Computed values

At the r2SCAN meta-GGA level, LiLu2TaO6 (space group P21/c) shows a density of 9.069 g/cm³, a mean distance to the nearest neighbour of 2.026 Å, a lattice constant a of 5.251 Å, a lattice constant b of 5.516 Å, a lattice constant c of 9.363 Å and a β of the conventional cell of 121.1 °.
According to r2SCAN meta-GGA, Nb10CoIr (space group C2/m) has a density of 9.633 g/cm³, a mean distance to the nearest neighbour of 2.756 Å, a lattice constant a of 9.140 Å, a lattice constant b of 6.530 Å, a lattice constant c of 7.189 Å and a β of the conventional cell of 108.5 °.
According to r2SCAN meta-GGA, TaPtSi (space group Pnma) has a density of 14.80 g/cm³, a mean distance to the nearest neighbour of 2.472 Å, a lattice constant a of 6.442 Å, a lattice constant b of 3.804 Å, a lattice constant c of 7.399 Å and a mean distance from the Ta site to its 15 nearest neighbours of 2.972 Å. In experiments on it, a = 6.399, b = 3.815, c = 7.367 Å (powder XRD, on the paper's own axes).
At the r2SCAN meta-GGA level, Mg6In2O (space group P4/mmm) shows a density of 3.790 g/cm³, a mean distance to the nearest neighbour of 2.569 Å, a lattice constant a of 4.437 Å, a lattice constant c of 8.712 Å and a mean distance from the O site to its 6 nearest neighbours of 2.185 Å.